DFT results

YAl3N4 (P-43m) by r²SCAN → atomic volume 12.2 Å3/atom
InZr2Si (P63/mmc, hexagonal) by r²SCAN → E_form -0.50 eV/atom
Al3Sc5N8 (R-3m, rhombohedral), under an applied pressure of 12 GPa by r²SCAN → atomic volume 9.8 Å3/atom
PbF2 (P41212, tetragonal) by GGA-PBEsol (remark: doubtful) → unit-cell edge length c 8.036 Å
Cu2AgCo5 (Pm, monoclinic), (100)-plane biaxial strain: +1.6% by GGA-PBE → first-shell Ag bond distance (max.) 2.666 Å, strain perpendicular to the (100) plane -1.448 %
GeSi3 (R3m, rhombohedral) by PET-OMAD-S (machine-learned potential) → atomic volume 20.6 Å3/atom
Zn2Cd4SSe5 (P3m1, trigonal) by LAK → hole effective mass (harmonic mean over directions) 0.426 m0
Ga3PSb2 (I-4m2, tetragonal), lattice fixed to that of In3PSb2 by GGA-PBE → lowest zone-centre optic mode frequency (negative when imaginary) 54.13 cm⁻¹
PbSn3O4 (Cm) by r2SCAN+rVV10 (remark: doubtful: it includes the strain energy of another functional's geometry) → E_form -1.33 eV/atom
AlGaO3 (R3m, rhombohedral) by HSE → calculated band gap 4.52 eV [experimental value: AlGaO3 (alloy, R-3c): band gap 6.45 eV (film, XPS energy-loss onset)]
NbV2N3 (P-6, hexagonal) by DFT-LDA → density of states N(E) averaged over approximately EF ± 0.2 eV 0.275 states/eV per atom
RbGaH4 (I-4m2), +1.5% shear strain between [001] and [110] by HSE06@PBE → calculated band gap 4.93 eV
AlGaIn2Sb4 (P-4m2, tetragonal) by PBE0@PBE → calculated band gap 1.42 eV
Co4CdCaO8 (F-43m, cubic), (001)-plane biaxial strain: +2% by HSE → calculated smallest direct gap 3.600 eV
Al4GaInP6 (C222, orthorhombic), under uniaxial strain of +1.5% in the [010] direction, other dimensions fixed by WC → calculated band gap 1.44 eV
wurtzite CdSe by SevenNet-l3i5 (machine-learned potential) → atomic volume 30.0 Å3/atom [experimental value: volume 28.05 Å³/atom (diffraction)]
ZrHfCd2O6 (Fm-3m, cubic) by SevenNet-l3i5 (machine-learned potential) (remark: without LO-TO splitting) → highest phonon wavenumber at q = 0 (without LO–TO splitting) 898 cm⁻¹
ScSbSeTe2, two-dimensional crystal by HSE → calculated band gap 1.54 eV
GeTi2O6 (C222, orthorhombic), lattice fixed to that of GeHf2O6 by vdW-DF-C09 → electron effective mass 1.29 m0
Hg6SSe2Te3 (P3m1, trigonal) by Stillinger-Weber (force field) → C44 15.06 GPa
chalcopyrite AlCuS2 (I-42d, tetragonal) by HSE → calculated smallest direct gap 2.667 eV [experimental value: band gap 3.5 eV (chalcopyrite, direct)]
Ti3ZrSi4 (Pm, monoclinic), (001)-plane biaxial strain: +0.75% by GGA-PBEsol → atomic volume 15.4 Å3/atom
AlGaInN3 (P3m1, trigonal) by PET-MAD-S 1.6+D3(BJ) (machine-learned potential) → modulus of rigidity (Hill average) 88.42 GPa, Hill Young's modulus EH 227.9 GPa, C11 320.1 GPa, C12 111.8 GPa, C13 91.44 GPa, C33 391.4 GPa
NbW3S8 (Cmcm) by PBE+D3(BJ) → atomic volume 17.6 Å3/atom